| Crystal | Space group | Case | Method | Remark | Result | expt. |
|---|---|---|---|---|---|---|
| wurtzite HgTe | P63mc | on the lattice of CdTe | DFT-LDA | - | G_VRH 13.83 GPa; VRH-averaged elastic modulus E 38.06 GPa; C11 70.77 GPa; C12 45.34 GPa; C13 36.53 GPa; C33 83.91 GPa | unstrained HgTe (F-43m): shear modulus 14.6 GPa (290 K, Hill average from single-crystal stiffnesses), Young's modulus 39.4 GPa (290 K, Hill average from single-crystal stiffnesses) |
| GaN | - | ε_[0001] = -2%, uniaxial | DFT (PBEsol) | doubtful | uniaxial tensile stress (negative in compression) -7.202 GPa | - |
| wurtzite CdS | P63mc | - | DFT (PBE) | - | calculated lowest direct bandgap 1.105 eV | band gap 2.5 eV (wurtzite) |
| MgZnO2 | R3m | ε_[11-20] = +0.75%, uniaxial | DFT (PBEsol) | - | G_VRH 42.09 GPa; VRH-averaged elastic modulus E 114.1 GPa; strain energy 0.165 meV per atom; uniaxial tensile stress (negative in compression) 0.852 GPa; isotropic Poisson ratio (VRH) 0.355 | - |
| rock-salt PbSe | - | - | HSEsol | - | calculated bandgap energy 0.63 eV | band gap 0.28 eV (direct) |
| B2NP | P-4m2 | - | DFT-LDA | - | average volume per atom 8.5 Å^3/atom | - |
| rock-salt SrS | Fm-3m | +4.5% shear strain between [001] and [110] | GW (G0W0@PBE) | - | calculated bandgap energy 3.77 eV | unstrained SrS (Fm-3m): band gap 4.1 eV (298 K) |
| CaGaSiH | P3m1 | - | DFT (PBEsol) | - | average volume per atom 16.4 Å^3/atom | volume 17.26 Å³/atom (diffraction) |
| rock-salt YAs | - | - | DFT (PBEsol) | - | volumetric mass density 5.727 g/cm³; average nearest-neighbor distance 2.874 Å; cell parameter a 5.749 Å; average distance from the As site to its 6 nearest neighbors 2.874 Å | density 5.59 g/cm³ (cubic), a = 5.786 Å (diffraction) |
| rutile-type IrO2 | - | at p = 1.5 GPa | r2SCAN meta-GGA | - | average volume per atom 10.6 Å^3/atom | IrO2 (P42/mnm) at ambient pressure: volume 10.68 Å³/atom (diffraction) |
| NiRu | P4/mmm | - | AM05 | - | resistivity–mean free path product in the basal plane 4.289 10⁻¹⁶ Ω m²; ρ0λ along c 4.441 10⁻¹⁶ Ω m² | - |
| SnSi5 | I-4m2 | - | DFT-LDA | - | G_VRH 51.67 GPa; VRH-averaged elastic modulus E 128.6 GPa; C11 161.5 GPa; C12 32.63 GPa; C13 57.68 GPa | - |